DFT results

formula & symmetry & theory & cell volume per atom [Å³/atom] & experiment \\
\hline
UO$_2$Br$_2$ & C2/m, monoclinic & r²SCAN+U & 40.5 & - \\
MoSi3N4F4 & P-3 & r²SCAN+rVV10 & 12.2 & - \\
BiAs$_2$Te$_3$I$_3$ & P31m, trigonal & DFT (r2SCAN) & 36.5 & - \\
Mn$_2$Hf$_2$Ta$_3$O$_{13}$ & C2/m, monoclinic & DFT-PBE & 13.7 & - \\
Ca2YSi4 & P-4m2 & DFT (r2SCAN) & 21.4 & - \\
Cu$_2$Mg$_2$O$_5$ & P-1, triclinic & r²SCAN+rVV10 & 9.8 & - \\
half-Heusler TiNiGe & F-43m & DFT (r2SCAN) & 14.8 & - \\
NaTaSe2 & P-6m2 & DFT (r2SCAN) & 20.3 & - \\
Li$_2$SnSe$_3$ & Imm2, orthorhombic & r²SCAN+rVV10 & 25.1 & Li2SnSe3 (Cc): volume 25.08 Å³/atom (173 K, diffraction) \\
CoSO$_4$ & Cmcm, orthorhombic & DFT (r2SCAN) & 11.1 & CoSO4 (Pnma): volume 11.45 Å³/atom (diffraction) \\
LiIO4 & P2/c & DFT (r2SCAN) & 11.2 & LiIO4 (P21/c): volume 14.40 Å³/atom (diffraction) \\
LuY$_4$Ag$_2$Au$_3$ & R-3m, rhombohedral & DFT (r2SCAN) & 23.0 & - \\
K$_2$TiS$_3$ & C2/c, monoclinic & DFT-PBE & 27.2 & - \\
KCdCl3 & Pnma & DFT-PBE & 27.4 & - \\
Mn$_2$Ga$_5$ & P4/mbm, tetragonal & DFT (r2SCAN) & 14.8 & volume 15.19 Å³/atom (293 K, diffraction) \\
LiCr$_2$SbO$_6$ & Pmn2$_1$, orthorhombic & DFT (r2SCAN) & 10.4 & - \\
LiGdTi$_2$O$_6$ & P2$_1$/m, monoclinic & r²SCAN+U & 10.8 & - \\
CoGaS$_2$Cl & C222, orthorhombic & DFT (r2SCAN) & 21.5 & - \\
ZnGeN2 & P-4m2 & DFT (r2SCAN) & 11.3 & ZnGeN2 (Pna21): volume 11.40 Å³/atom (diffraction) \\
FeRh$_3$ & Pm-3m, cubic & DFT-PBE & 13.6 & - \\
Cs2ThI3Cl3 & P3m1, trigonal & DFT (r2SCAN) & 43.3 & - \\
CuMoI$_4$ & Pmc2$_1$, orthorhombic & r²SCAN+rVV10 & 32.4 & - \\
ThGeOTe$_2$ & P4/nmm, tetragonal & r²SCAN+rVV10 & 24.5 & - \\
LiMnF$_4$ & I4$_1$md, tetragonal & DFT (r2SCAN) & 11.1 & - \\
NaSr2LaTe4 & P4/nmm & DFT (r2SCAN) & 36.2 & - \\
CsTl$_3$F$_4$ & Cm, monoclinic & DFT (r2SCAN) & 24.0 & - \\
CsAgSiCl$_6$ & P2$_1$, monoclinic & r²SCAN+rVV10 & 28.0 & - \\
MgS2 & Pnnm & HSEsol & 18.9 & - \\
C$_{12}$N$_8$S$_2$ & C2/m, monoclinic & r²SCAN+D4 & 14.4 & - \\
MnRuI$_6$ & P312, trigonal & r²SCAN+U+rVV10 & 34.2 & - \\
K$_2$TaSbO$_6$ & Fm-3m, cubic & DFT-PBE & 13.0 & - \\
KNaF2 & I41/amd & hybrid DFT (HSE06) & 16.1 & - \\